DFT results

Within DFT (PBE), zinc metastannate (100) in C2/m (6.3 Å thick film) is found to have a surface energy of 0.6 J/m2.
Within PBE+D3, AgBr₂K (10-10) in P-3m1 (7.3 Å thick film) is found to have an ionization energy of 5.4 eV.
Within MS2, phosphorus on the carbon site (P_C) (next to 1 Si and 3 Ti) in C₂SiTi in R3m (1-in-14 replacement) (remark: doubtful: it includes the strain energy of another functional's geometry) is found to have a substitution energy of 0.9 eV.
Mo₄Nb₃ (001) in C2/m (21.3 Å thick film) was studied in PBE+rVV10L, where its work function equals 3.7 eV.
HfTi2Si3O12 in P1 was studied in DFT (PBEsol), where its mean distance from Hf to its 4 nearest neighbours equals 1.933 Å.
Nitrogen on the oxygen site (N_O) in ceria (cerium(IV) oxide) (x_N = 25%) was studied in r2SCANh, where its theoretical widest gap near the Fermi level equals 0.560 eV, its theoretical gap between filled and empty levels equals 0.163 eV, its net spin moment of the cell equals 1 μB and its largest spin moment on one atom equals 0.580 μB. Measurements on undoped CeO2 (cubic, Fm-3m) find a band gap of 3.2 eV.
InO₄ScZn (11-20) in R3m (8.5 Å thick film) was studied in DFT (PBEsol), where its theoretical smallest direct gap equals 1.890 eV.
Within r2SCAN meta-GGA, a neutral chromium vacancy (V_Cr) in AlCrMo in I4mm (27 atoms per supercell) (remark: doubtful) is found to have a density of states within about 0.4 eV of the Fermi level of 0.670 states/eV per atom.
Within DFT (PBE), C₂NbTa (10-10) in R-3m (3.7 Å thick film) is found to have a work function of 3.7 eV.
A 2D slab of HfSSe in Cm (number of layers: 1) was studied in GLLB-SC (remark: doubtful), where its mean electron mass equals 0.42 m_e.
Within DFT-LDA, Ge₇KNa (11-20) in P3m1 (12.6 Å thick film) is found to have a work function of 2.8 eV.
Within AM05, α-lead difluoride (001) in Pnma (3.9 Å thick film) is found to have an ionization energy of 6.6 eV.
The (101) surface of rutile GeO2 in P42/mnm (7.3 Å film) was studied in r2SCAN meta-GGA, where its surface energy equals 1.8 J/m2.
C₅Hf₂NbTaTi in Imm2 was studied in DFT (PBE) (remark: doubtful: it includes the strain energy of another functional's geometry), where its energy of mixing from Hf2NbTi2C5 and Hf2NbTa2C5 in the Imm2 structure equals -19.37 meV/atom.
Within PBE+D3(BJ), BiSbTe₃ in Cm is found to have an energy of formation of -0.2 eV/atom.
Within PET-OMat-S (machine-learned potential), zinc blende gallium(III) arsenide is found to have a volume of 24 Å³/atom. In the lab, it shows a volume of 22.59 Å³/atom (diffraction).
GaInSb₂ (11-20) in P3m1 (8.9 Å thick film) was studied in PBE+D3(BJ), where its ionization energy equals 4.7 eV.
Within PBE+D3(BJ), MnBi2Te4 in R-3m is found to have a lattice constant a of 4.280 Å and a lattice constant c of 40.34 Å. As measured, it has a = 4.334, c = 40.91 Å (diffraction).
A neutral Ag vacancy in TiAg in P4/nmm (32-atom cell, Ag-rich) was studied in PET-OMAD-S (machine-learned potential), where its defect formation energy equals 1.2 eV.
CuGaSSe (010) in Cc (15.4 Å thick film) was studied in DFT (PBEsol), where its surface energy equals 0.5 J/m2.
A neutral tellurium vacancy (V_Te) (site 3 of 3) in SeTe₃Zr₂ in P3m1 (24-atom supercell, referenced to the pure elements) was studied in PBE+D3(BJ), where its defect formation energy equals 3.1 eV.
A 2D slab of gallium(II) telluride was studied in DFT (PBEsol), where its electron affinity equals 3.5 eV.
Within DFT (PBEsol), As₂GaIn₂P (010) in Cm (4.2 Å thick film) is found to have an ionization energy of 5.2 eV.
Within DFT (PBE), the (11-20) surface of ScCdInO4 in R3m (8.7 Å film) is found to have a surface energy of 0.9 J/m2.